First-principles data

Calculations on AcPtSb (P63mc) with r2SCAN+rVV10 yield a cell volume per atom of 28.0 Å^3/atom.
With DFT-PBE, we obtain for TmPtSb (F-43m) a cell volume per atom of 23.5 Å^3/atom.
With DFT-PBE, we obtain for LaHf3TaO10 (Cm) a cell volume per atom of 14.8 Å^3/atom.
With DFT-r2SCAN, we obtain for Ca4CoO5 (No. 166) a cell volume per atom of 12.8 Å^3/atom.
With DFT-PBE, we obtain for La2O2Te (I4/mmm) a cell volume per atom of 22.6 Å^3/atom. In experiments on La2O2Te (I4/mmm), the volume is 22.13 Å³/atom (diffraction).
Calculations on Fe2RuSi2 (No. 12) with DFT-PBE yield a cell volume per atom of 11.6 Å^3/atom.
With DFT-r2SCAN, we obtain for Eu2ScNbO6 (No. 12) a cell volume per atom of 12.9 Å^3/atom.
Calculations on BaCaCuHgO4 (No. 99) with DFT-r2SCAN yield a cell volume per atom of 16.8 Å^3/atom.
Calculations on Ca2MnGaO5 (Ima2) with DFT-r2SCAN yield a cell volume per atom of 12.2 Å^3/atom.
With r2SCAN+rVV10, we obtain for Ba2IrTaSe6 (No. 164) a cell volume per atom of 25.9 Å^3/atom.
With DFT-r2SCAN, we obtain for ZnMnN2 (No. 1) a cell volume per atom of 11.2 Å^3/atom.
With DFT-r2SCAN, we obtain for Na2PuF6 (No. 143) a cell volume per atom of 12.4 Å^3/atom.
Calculations on KLiN2 (P42/mmc) with DFT-PBE yield a cell volume per atom of 16.8 Å^3/atom.
Calculations on A15 V3Ga with DFT-PBE yield a cell volume per atom of 13.7 Å^3/atom.
Calculations on UAs (P63/mmc) with DFT-PBE yield a cell volume per atom of 25.1 Å^3/atom. As measured, UAs (Fm-3m) has a volume of 23.96 Å³/atom (diffraction).
Calculations on Th3Co4Si4 (No. 71) with DFT-PBE yield a cell volume per atom of 17.5 Å^3/atom.
With DFT-r2SCAN, we obtain for TmMg9 (No. 83) a cell volume per atom of 23.3 Å^3/atom.
With HSE06+D3, we obtain for AgZrIO6 (No. 149) a cell volume per atom of 14.2 Å^3/atom.
With r2SCAN+rVV10, we obtain for KRuF6 (No. 166) a cell volume per atom of 14.3 Å^3/atom.
With r2SCAN+D4, we obtain for C2N2S2 (C2) a cell volume per atom of 19.4 Å^3/atom.
With r2SCAN+rVV10, we obtain for Li5NSe (No. 187) a cell volume per atom of 12.2 Å^3/atom.
With DFT-r2SCAN, we obtain for Hf6Pd7Al16 (No. 225) a cell volume per atom of 16.1 Å^3/atom.
Calculations on Mg3Ta6O11 (P-3m1) with DFT-PBE yield a cell volume per atom of 12.1 Å^3/atom.
With r2SCAN+U, we obtain for BaNiTeO6 (No. 149) a cell volume per atom of 14.3 Å^3/atom.